When α-cristobalite silica (under uniaxial strain of -1.2% in the [100] direction) is calculated with GGA-PBEsol, the lowest zone-centre optic mode frequency (negative when imaginary) is 40.53 1/cm, the ε∞ (isotropic average) is 2.272 and the n∞ (orientational average) is 1.507. Experimentally, unstrained SiO2 (P41212) has an electronic permittivity of 2.2 (along c). Experimentally, unstrained SiO2 (cristobalite, P41212) has a refractive index of 1.48 (average index).